How well do first-principles methods describe Ca11(CN2)2N6 (P42/mnm)?

Highest zone-center phonon (calculated without LO-TO splitting): experiment: 2008 cm⁻¹ (powder, IR absorption) | calculated: DFT-r2SCAN 2090 cm⁻¹